- LaCo$_{2}$Ge$_{2}$ (lanthanum cobalt germanide) (I4/mmm): DFT-LDA near-Fermi-level density of states (DOS, window half-width ≈ 0.4 eV) 0.883 states/eV per atom
- hexagonal close-packed titanium: r2SCAN meta-GGA near-Fermi-level density of states (DOS, window half-width ≈ 0.4 eV) 1.038 states/eV per atom
- NbMoSSeTe$_{2}$ (P3m1), superlattice with a 1 + 1 repeat: DFT-LDA (remark: doubtful) near-Fermi-level density of states (DOS, window half-width ≈ 0.4 eV) 0.477 states/eV per atom
- Li-Hf-V compound Li$_{2}$HfV (Pmmm): DFT (PBEsol) near-Fermi-level density of states (DOS, window half-width ≈ 0.4 eV) 0.810 states/eV per atom
- TaNbC$_{2}$ (tantalum niobium carbide) (P$\bar{6}$m2): MS2 near-Fermi-level density of states (DOS, window half-width ≈ 0.4 eV) 0.737 states/eV per atom
- Co (Fm-3m): DFT (PBE) near-Fermi-level density of states (DOS, window half-width ≈ 0.4 eV) 1.141 states/eV per atom, spin polarisation near the Fermi level -69.38 %, maximum site-projected spin moment 1.680 μ_B, ħω_p (directional average) 7.444 eV, mean ρ$_{0}$ × λ over crystal directions 4.577 10⁻¹⁶ Ω m²; vs measured: Co (P63/mmc): plasma energy = 3.97 eV (Drude fit by eye to infrared optical constants), product of resistivity and mean free path = 12.2 10⁻¹⁶ Ω m² (film, by Fuchs' model, Fuchs-Sondheimer fit of resistivity against thickness); Co (cubic close-packed (fcc), nanocrystalline, Fm-3m): ordered moment = 1.8 μB (film, 21.6 nm, for Co, 300 K, SQUID magnetometry)
- Sn$_{2}$S$_{2}$TeSe (P3m1), superlattice with a 1 + 1 repeat: DFT-LDA near-Fermi-level density of states (DOS, window half-width ≈ 0.4 eV) 0.283 states/eV per atom
- TiWAl4 (F-43m): DFT (PBEsol) near-Fermi-level density of states (DOS, window half-width ≈ 0.4 eV) 0.714 states/eV per atom
- MoSiC2 (P63mc): PBE+SOC near-Fermi-level density of states (DOS, window half-width ≈ 0.4 eV) 0.457 states/eV per atom
- Ga$_{2}$PSb (R3m): DFT (PBE) near-Fermi-level density of states (DOS, window half-width ≈ 0.4 eV) 0.068 states/eV per atom
- Ag-Cu-In-Sn compound Ag$_{5}$CuInSn (Pmm2), superlattice with a 1 + 1 repeat: PW91 near-Fermi-level density of states (DOS, window half-width ≈ 0.4 eV) 0.292 states/eV per atom
- Nb$_{2}$S$_{3}$Te (P3m1): r2SCAN meta-GGA (remark: doubtful) near-Fermi-level density of states (DOS, window half-width ≈ 0.4 eV) 0.718 states/eV per atom